Computed values

[HSE06] YCd2SbO6 (R3): calculated widest gap in the density of states around EF = 3.496 eV, calculated E_gap (HOMO-LUMO) = 3.496 eV
[r2SCAN+D4] ordered In0.875Ga0.125P0.75As0.25 (Pm), neutral In vacancy (site 7 of 7), 32 atoms/cell: calculated widest gap in the density of states around EF = 0.715 eV, calculated E_gap (HOMO-LUMO) = 0.000 eV
[HSE06] Ag2GaBSe4 (I-4), Hg substitutional on Ga, substitution level 1/4: calculated widest gap in the density of states around EF = 1.737 eV, calculated E_gap (HOMO-LUMO) = 0.000 eV
[HSE06] rutile germania (P42/mnm), Se substitutional on Ge, substitution level 1/16: calculated widest gap in the density of states around EF = 2.998 eV, calculated E_gap (HOMO-LUMO) = 2.998 eV [experimental value: undoped GeO2 (rutile, P42/mnm): band gap 4.68 eV (10 K, optical absorption)]
[PBEsol] Be3Zn3SeTe5 (P3m1), I substituting for Te (site 5 of 5), 1 in 15: calculated widest gap in the density of states around EF = 1.109 eV, calculated E_gap (HOMO-LUMO) = 0.000 eV
[PBEsol] BaTlO6I (P312), neutral O self-interstitial, 27 atoms/cell: calculated widest gap in the density of states around EF = 0.762 eV, calculated E_gap (HOMO-LUMO) = 0.762 eV
[LDA] rubidium indium molybdate (P-3m1), neutral Rb self-interstitial, 36 atoms/cell: calculated widest gap in the density of states around EF = 3.914 eV, calculated E_gap (HOMO-LUMO) = 0.000 eV
[PBE0] anatase titanium dioxide (I41/amd), Hf substitutional on Ti, (001)-oriented, in-plane biaxial strain of -1%, 1 of 10 sites doped: calculated widest gap in the density of states around EF = 4.681 eV, calculated E_gap (HOMO-LUMO) = 4.681 eV [experimental value: undoped TiO2 (anatase, I41/amd): band gap 3.2 eV (bulk value)]
[r2SCAN] chalcopyrite silver indium telluride: calculated widest gap in the density of states around EF = 0.526 eV, calculated E_gap (HOMO-LUMO) = 0.526 eV [experimental value: band gap 0.96 eV (chalcopyrite)]
[DD-PBE0] barium azide (P21/m): calculated widest gap in the density of states around EF = 6.635 eV, calculated E_gap (HOMO-LUMO) = 6.635 eV
[DSH] La3ScO6 (Amm2), Cl substituting for O (next to 2 Sc), 1 in 18 (remark: doubtful: the k-mesh, or the interpolation on it, may be too coarse): calculated widest gap in the density of states around EF = 4.851 eV, calculated E_gap (HOMO-LUMO) = 1.258 eV
[r2SCAN+D3(BJ)-ATM] ordered Cd0.75Zn0.25S (P3m1): calculated widest gap in the density of states around EF = 1.708 eV, calculated E_gap (HOMO-LUMO) = 1.708 eV
[HSE06] chalcopyrite zinc tin arsenide (I-42d) (remark: doubtful: the k-mesh, or the interpolation on it, may be too coarse): calculated widest gap in the density of states around EF = 0.764 eV, calculated E_gap (HOMO-LUMO) = 0.764 eV [experimental value: band gap 0.7 eV (polycrystal, thermal gap from Arrhenius slope of high-temperature conductivity)]
[PBEsol] Ba3SrTa2O9 (P63/m): calculated widest gap in the density of states around EF = 4.113 eV, calculated E_gap (HOMO-LUMO) = 4.113 eV
[r2SCAN+rVV10] C6NH6Br3 (P21/m), S substituting for Br (site 1 of 3), 1 in 6: calculated widest gap in the density of states around EF = 2.403 eV, calculated E_gap (HOMO-LUMO) = 0.966 eV
[RS-DDH] copper aluminum ditelluride (I-42d), Li substitutional on Cu, substitution level 1/8: calculated widest gap in the density of states around EF = 2.018 eV, calculated E_gap (HOMO-LUMO) = 2.018 eV [experimental value: undoped CuAlTe2 (I-42d): band gap 2.06 eV]
[RS-DDH] Zr2Sn3S10 (P-3m1), In substituting for Sn (site 2 of 2), 1 in 9: calculated widest gap in the density of states around EF = 1.280 eV, calculated E_gap (HOMO-LUMO) = 0.000 eV, total spin moment ms of the cell = 1 μ_B, highest spin magnetic moment among all atomic sites = 0.115 μ_B
[DD-RSH-CAM] ordered Mg0.5Cd0.5Se0.5Te0.5 (Cc), neutral Se vacancy, 32 atoms/cell: calculated widest gap in the density of states around EF = 2.542 eV, calculated E_gap (HOMO-LUMO) = 2.542 eV
[HSE06+D3(BJ)] BiAt (C2/m), P substituting for Bi (5-fold site), 1 in 12: calculated widest gap in the density of states around EF = 0.787 eV, calculated E_gap (HOMO-LUMO) = 0.787 eV
[HSE06] GaBAs2 (P3m1), neutral B-on-Ga antisite (site 1 of 3), 48-atom cell: calculated widest gap in the density of states around EF = 1.008 eV, calculated E_gap (HOMO-LUMO) = 1.008 eV
[PBEsol] cesium scandium cobalt bromide (Cs2ScCoBr6) (P-3m1), neutral Br vacancy, 30 atoms/cell: calculated widest gap in the density of states around EF = 0.737 eV, calculated E_gap (HOMO-LUMO) = 0.737 eV
[HSE06] zircon-type gadolinium vanadate, Sc substitutional on Gd, substitution level 1/6: calculated widest gap in the density of states around EF = 4.387 eV, calculated E_gap (HOMO-LUMO) = 4.387 eV, total spin moment ms of the cell = 35 μ_B, highest spin magnetic moment among all atomic sites = 6.843 μ_B
[r2SCAN] LaBiAl2O6 (R3): calculated widest gap in the density of states around EF = 3.896 eV, calculated E_gap (HOMO-LUMO) = 3.896 eV
[HSE06] gadolinium copper oxide (GdCuO2) (P63/mmc), Ce substitutional on Gd, substitution level 1/8 (remark: doubtful): calculated widest gap in the density of states around EF = 2.119 eV, calculated E_gap (HOMO-LUMO) = 2.119 eV, total spin moment ms of the cell = 50 μ_B